{"compound": "SrCeO3", "space_group": "P3m1", "system": "-3% biaxial strain in the (0001) plane, other dimensions held", "method": "PBEsol+U", "remark": "doubtful", "average electron effective mass [m_e]": 6.41}
{"compound": "Sc2BiSbSe4Te2", "system": "sheet, ε_biax = -1% in plane", "method": "PBEsol", "remark": "doubtful", "average electron effective mass [m_e]": 0.86}
{"compound": "monoclinic Cd4Zn4STe7", "space_group": "Cm, no. 8", "method": "PBE", "average electron effective mass [m_e]": 0.07}
{"compound": "Al3As2Sb", "space_group": "P3m1", "method": "PBE", "average electron effective mass [m_e]": 0.09}
{"compound": "trigonal InAlN2", "space_group": "P3m1, no. 156", "system": "+3.6% shear deformation between [1-100] and [0001]", "method": "PBE", "remark": "doubtful: the gap is so narrow that the bands may be inverted", "average electron effective mass [m_e]": 0.12}
{"compound": "SbNbC2", "system": "sheet, +2.4% uniaxial strain in its plane, at right angles to a shortest lattice vector", "method": "PBE+SOC", "average electron effective mass [m_e]": 0.27}
{"compound": "sinoite (Si2N2O)", "system": "biaxial ε_∥ = -2.4%, (001) plane", "method": "PBEsol", "average electron effective mass [m_e]": 0.46}
{"compound": "trigonal YAlGaN3", "space_group": "P3m1, no. 156", "method": "LDA", "average electron effective mass [m_e]": 0.38}
{"compound": "monoclinic SiO2", "space_group": "C2, no. 5", "system": "-1% [010] uniaxial strain", "observed": "SiO2 (amorphous): electron mass 0.5 m_e (film, tunnelling effective mass, thermally grown thin oxide, Fowler-Nordheim tunnelling)", "method": "PBE+D3(BJ)", "average electron effective mass [m_e]": 0.58}
{"compound": "PbSnS2", "system": "sheet, ε_biax = +1.5% in plane", "method": "RPBE", "remark": "doubtful", "average electron effective mass [m_e]": 0.21}
{"compound": "Pb2TiSnO6", "space_group": "Pmm2", "system": "+2% biaxial strain in the (100) plane", "method": "PBEsol", "average electron effective mass [m_e]": 0.57}
{"compound": "tetragonal Ba2TiSnO6", "space_group": "P4/mmm, no. 123", "system": "-1.2% [001] uniaxial strain", "method": "LDA+U", "remark": "doubtful", "average electron effective mass [m_e]": 0.80}
{"compound": "orthorhombic InAl5P2As4", "space_group": "Pmm2, no. 25", "system": "biaxial ε_∥ = -1.2%, (010) plane", "method": "r2SCAN", "average electron effective mass [m_e]": 0.30}
{"compound": "trigonal La2YAl3O9", "space_group": "P-3m1, no. 164", "system": "ε = +1.6% along [11-20], all other strain components zero", "method": "PBE", "average electron effective mass [m_e]": 0.55}
{"compound": "γ-CuBr", "space_group": "F-43m", "system": "+2% biaxial strain in the (111) plane, other dimensions held", "observed": "unstrained CuBr (cubic (Td), F-43m): electron mass 0.25 m_e (single crystal)", "method": "GFN1-xTB (tight binding)", "average electron effective mass [m_e]": 0.34}
{"compound": "rhombohedral InAlSb2", "space_group": "R3m, no. 160", "system": "-2% [0001] uniaxial strain", "method": "PBEsol", "remark": "doubtful: the gap is so narrow that the bands may be inverted", "average electron effective mass [m_e]": 0.02}
{"compound": "CaZn2P2", "space_group": "P-3m1", "method": "SCAN", "average electron effective mass [m_e]": 0.33}
{"compound": "Ge2ZrTiO6", "space_group": "P4/mmm", "method": "LDA", "average electron effective mass [m_e]": 0.26}
{"compound": "cubic CdGa2S4", "space_group": "Fd-3m, no. 227", "observed": "CdGa2S4 (I-4): electron mass 0.19 m_e (single crystal, in the basal plane, 10 K, analysis of measured exciton spectra)", "method": "PBEsol+D3", "remark": "doubtful: the result may have an error that comes from the set-up or the analysis", "average electron effective mass [m_e]": 0.28}
{"compound": "HfTi3O8", "space_group": "C2/m", "system": "+3.6% shear strain between [001] and [010]", "method": "PBE", "remark": "doubtful", "average electron effective mass [m_e]": 0.97}
{"compound": "trigonal W4S5Se3", "space_group": "P3m1, no. 156", "system": "biaxial ε_∥ = -2%, (0001) plane", "method": "PBE", "average electron effective mass [m_e]": 0.47}
{"compound": "monoclinic Bi2TiWO8", "space_group": "C2, no. 5", "method": "RPBE", "average electron effective mass [m_e]": 0.81}
{"compound": "rhombohedral Mg6ZnO7", "space_group": "R-3m, no. 166", "system": "+0.8% [0001] uniaxial strain", "method": "PBE", "average electron effective mass [m_e]": 0.42}
{"compound": "monoclinic Ba3Sn2As4", "space_group": "P21/c, no. 14", "system": "+3.6% [001] uniaxial strain", "method": "PBEsol", "remark": "doubtful: the k-points may have missed a band edge, or a crossing of bands", "average electron effective mass [m_e]": 0.58}